We ran r2SCAN+rVV10 on KLi2YI6 in R3 and found that its theoretical energy band gap is 3.71 eV.

We ran G0W0 with spin-orbit coupling on InGeTe3 in R-3 and found that its theoretical energy band gap is 1.07 eV.

We ran DFT-r2SCAN on La4Ag2O in I4/mmm and found that its bulk modulus B is 62 GPa.

We ran G₀W₀@r2SCAN on Ag2MgScF7 in Imm2 and found that its theoretical direct–fundamental quasiparticle gap difference (G₀W₀, electron–hole interaction neglected) is 0.10 eV.

We ran DFT-r2SCAN on the (10-12) face of Nb2Mn3Ni in P63/mmc and found that its specific surface energy is 2.40 J/m2.

We ran DFT-r2SCAN on the (010) face of Ti2ZnN in Cmcm and found that its specific surface energy is 1.76 J/m2.

When Sr2CeO4 in Pbam (gap: HSE06, wavelength: 589, thickness: 500) is calculated with r2SCAN+U with independent particles and HSE06's gap, at long wavelengths, the long-wavelength refractive index (IPA) is 1.93 and the IPA birefringence Δn(0) in the static limit is 0.045.

When R-Nb2O5 in C2/m is calculated with G₀W₀@r2SCAN, the theoretical direct–fundamental quasiparticle gap difference (G₀W₀, electron–hole interaction neglected) is 0.61 eV.

We ran DFT-r2SCAN on ordered BeSe0.5S0.5 in P-4m2 and found that its volume is 15.8 Å³ per atom.

When SrCuZn3 in Cmcm is calculated with DFT-r2SCAN, the modulus of rigidity is 18 GPa and the Young's modulus of elasticity is 49 GPa.

We ran DFT-r2SCAN on Sc3CuGa2 in P-3m1 and found that its modulus of rigidity is 44 GPa and its Young's modulus of elasticity is 113 GPa.

We ran DFT-HSE06 on KBiW2O8 in C2/c and found that its theoretical energy band gap is 3.87 eV.

When Sc2IrO6 in P42/mnm is calculated with DFT-r2SCAN, the ΔH_f is -2.42 eV/atom.

When Th2TiAl3 in R-3m is calculated with revTPSS, the ΔH_f is -0.38 eV/atom.

When NiGeO3 in R-3 is calculated with DFT-r2SCAN, the ΔH_f is -1.57 eV/atom.

We ran DFT-r2SCAN on the (11-20) face of Ru5ZnSi4 in R-3m and found that its specific surface energy is 2.01 J/m2.

When Th2C2Se in C2/c is calculated with derived from the RPA on the volume (on r2SCAN's orbitals), the volumetric thorium density ρ_Th (RPA) is 7.79 g/cm³.

We ran DFT-r2SCAN on Sr2CaF6 in I4/mmm and found that its mass density is 3.98 g/cm³, its energy relative to the most stable decomposition products is 14 meV/atom and its cohesion energy is 5.44 eV/atom.

When Ti4Ni2As3 in Amm2 is calculated with DFT-r2SCAN, the magnetic moment is 0.00 μB per atom.

When FeB2 in Pnma is calculated with HSEsol, the ΔH_f is 0.03 eV/atom.

When YScO3 in Ibca is calculated with DFT-r2SCAN, the modulus of rigidity is 74 GPa and the Young's modulus of elasticity is 192 GPa.

When Sr2TcO4 in I4/mmm is calculated with DFT-r2SCAN, the ΔH_f is -2.62 eV/atom.

We ran HSE06 fit to orders, Monte Carlo on KNa2FeO3 in Pnma (transition: Néel) and found that its Néel point from a fit to magnetic orders with the HSE06 hybrid functional is 70 K.

When HfMnFe4 in F-43m is calculated with DFT-r2SCAN, the critical strain at the ideal tensile strength is 36 % and the [100] ideal tensile strength is 26.38 GPa.

When Nb4AlC2 in P63/mmc is calculated with DFT-r2SCAN, the volume is 14.4 Å³ per atom.

When AlSiTe in R-3m is calculated with diffusion Monte Carlo on cohesion (with LDA's fixed nodes, against r2SCAN), the cohesive energy correction ΔE_coh from diffusion quantum Monte Carlo is 0.06 eV/atom.

When CuAsTe in Pbcn is calculated with DFT-HSE06, the theoretical energy band gap is 0.00 eV.

When half-Heusler ZrPdSn is calculated with r2SCAN+rVV10, the volume is 21.2 Å³ per atom. Measurements on ZrPdSn (F-43m) find a volume of 21.05 Å³/atom (diffraction).

We ran r2SCAN+U on TlV4O8 in Cm and found that its ΔH_f is -2.32 eV/atom.

When FePd6Au in P4/mmm is calculated with PBEsol+DMFT at 600 K with a fixed double counting, the magnetic-ion contribution to the states at the poorer edge of the DMFT gap (0 if there is no gap or a wide band sets it) is 0.00 %.

When cubic PbZrO3 in Pm-3m is calculated with G₀W₀@r2SCAN (with r2SCAN's spin-orbit coupling added), the theoretical minimum direct band gap (G0W0+SOC) is 3.26 eV and the theoretical E_g,dir − E_g (G0W0+SOC) is 0.00 eV.

When half-Heusler ZrPtPb is calculated with DFT-r2SCAN, the ΔH_f is -0.89 eV/atom.